First-principles data

Task: estimate the hybrid DFT (HSE06) result for Sr(NH3)2Br2 in C2/m.
Answer: computed min. direct gap 5.68 eV and computed band gap with SOC 5.60 eV

Task: estimate the hybrid DFT (HSE06) result for TlCuPSe<sub>3</sub> in P2<sub>1</sub>/c.
Answer: computed min. direct gap 2.51 eV, computed band gap with SOC 2.14 eV and computed SOC-corrected minimum direct gap 2.14 eV

Task: estimate the hybrid DFT (HSE06) result for Rb<sub>3</sub>Sr<sub>2</sub>PaS<sub>6</sub> in C2/m.
Answer: computed min. direct gap 3.46 eV, computed band gap with SOC 3.35 eV and computed SOC-corrected minimum direct gap 3.35 eV

Q: What does hybrid DFT (HSE06) give for BaV2(P2O7)2 in C2/c?
A: The computed min. direct gap is 3.20 eV.

Q: What does r2SCAN+rVV10 give for Gd<sub>4</sub>ReBr<sub>4</sub> in P4/ncc?
A: The computed min. direct gap is 0.27 eV and the computed band gap with SOC is 0.23 eV.

Q: What does DFT (r2SCAN) give for MgAlCm<sub>3</sub>S<sub>7</sub> in P6<sub>3</sub>?
A: The computed min. direct gap is 2.77 eV.

Task: estimate the hybrid DFT (HSE06) result for CdMoO2(PO4) in P21/c.
Answer: computed min. direct gap 3.18 eV

Task: estimate the r2SCAN+rVV10 result for TlBiGeS<sub>3</sub> in P2<sub>1</sub>/m.
Answer: computed min. direct gap 1.23 eV and computed band gap with SOC 0.54 eV

Q: What does hybrid DFT (HSE06) give for MgMnSb2S4Br2 in C2/m?
A: The computed min. direct gap is 2.40 eV and the computed band gap with SOC is 2.28 eV.

Q: What does hybrid DFT (HSE06) give for Na3Sc3RhO8 in R-3m?
A: The computed min. direct gap is 1.72 eV.

Q: What does hybrid DFT (HSE06) give for Li7US6 in R3?
A: The computed min. direct gap is 3.00 eV.

In the lab, YInO3 (P63cm) shows a band gap of 3.8 eV (powder, diffuse reflectance edge).
Q: What does GW (G₀W₀@r2SCAN) give for YInO3 in Pnma?
A: The computed min. direct gap is 4.74 eV, the Z factor at the valence band edge is 0.78, the QP renormalization factor Z<sub>CBM</sub> is 0.83, the computed band gap with SOC is 4.74 eV and the computed SOC-corrected minimum direct gap is 4.74 eV.

Q: What does hybrid DFT (HSE06) give for RbYW<sub>2</sub>O<sub>8</sub> in C2/c?
A: The computed min. direct gap is 5.15 eV, the computed band gap with SOC is 5.12 eV and the computed SOC-corrected minimum direct gap is 5.12 eV.

Q: What does hybrid DFT (HSE06) give for K<sub>2</sub>Hg<sub>2</sub>NiBr<sub>8</sub> in P-1?
A: The computed min. direct gap is 2.63 eV and the computed band gap with SOC is 2.62 eV.

Q: What does hybrid DFT (HSE06) give for Cs<sub>2</sub>InTiBr<sub>6</sub> in C2/m?
A: The computed min. direct gap is 2.15 eV.

Task: estimate the hybrid DFT (HSE06) result for Rb<sub>2</sub>CdUSe<sub>4</sub> in P2/m.
Answer: computed min. direct gap 2.53 eV

Q: What does hybrid DFT (HSE06) give for Sr(VO)<sub>2</sub>(PO<sub>4</sub>)<sub>2</sub>·4H<sub>2</sub>O in Cc?
A: The computed min. direct gap is 3.98 eV.

Task: estimate the hybrid DFT (HSE06) result for KY<sub>3</sub>Ag<sub>2</sub>Se<sub>6</sub> in C2/m.
Answer: computed min. direct gap 2.83 eV and computed band gap with SOC 2.43 eV

Task: estimate the hybrid DFT (HSE06) result for Mg<sub>2</sub>Sn<sub>3</sub>O<sub>8</sub> in P6<sub>3</sub>mc.
Answer: computed min. direct gap 3.96 eV, computed band gap with SOC 3.96 eV and computed SOC-corrected minimum direct gap 3.96 eV

Task: estimate the DFT (r2SCAN) result for Ba<sub>2</sub>ErPuO<sub>6</sub> in C2/m (remark: 4f levels left out).
Answer: computed min. direct gap 1.36 eV and computed band gap with SOC 1.34 eV

Task: estimate the hybrid DFT (HSE06) result for CoCr2SeS3 in Imm2.
Answer: computed min. direct gap 1.80 eV

Q: What does hybrid DFT (HSE06) give for Na2Nb4O7(SeO3)4 in P-1?
A: The computed min. direct gap is 4.00 eV and the computed band gap with SOC is 3.84 eV.

Task: estimate the r2SCAN+rVV10 result for TiGeSe<sub>3</sub> in Pnma.
Answer: computed min. direct gap 0.24 eV

Task: estimate the hybrid DFT (HSE06) result for NiGaCr<sub>4</sub>Se<sub>8</sub> in F-43m.
Answer: computed min. direct gap 0.84 eV